Calculated properties

## Sc2S3 (Fddd, #70), vanadium at the scandium position (site 1 of 2), substitution level 1/16
r2SCAN results
theoretical width of the largest electronic gap close to EF: 0.656 eV
theoretical energy gap between occupied and unoccupied states: 0.656 eV
measured: undoped Sc2S3 (Fddd): band gap = 2.53 eV (powder, diffuse reflection spectroscopy)

## In2Al5Sb7 (I-4m2, #119), neutral antimony-on-indium antisite (SbIn), 28 atoms per supercell
r²SCAN+D3(BJ) results
theoretical width of the largest electronic gap close to EF: 0.331 eV
theoretical energy gap between occupied and unoccupied states: 0.331 eV

## In2S3 (I41/amd), Se substituting for S (site 1 of 3), 1 in 24
HSE06 results
theoretical width of the largest electronic gap close to EF: 1.772 eV
theoretical energy gap between occupied and unoccupied states: 1.772 eV
measured: undoped In2S3 (β, I41/amd): band gap = 2.1 eV (indirect)

## RbSn2Cl5 (Fmmm, #69), gold at the tin position (AuSn), substitution level 1/8
r2SCAN results
theoretical width of the largest electronic gap close to EF: 2.623 eV
theoretical energy gap between occupied and unoccupied states: 0.194 eV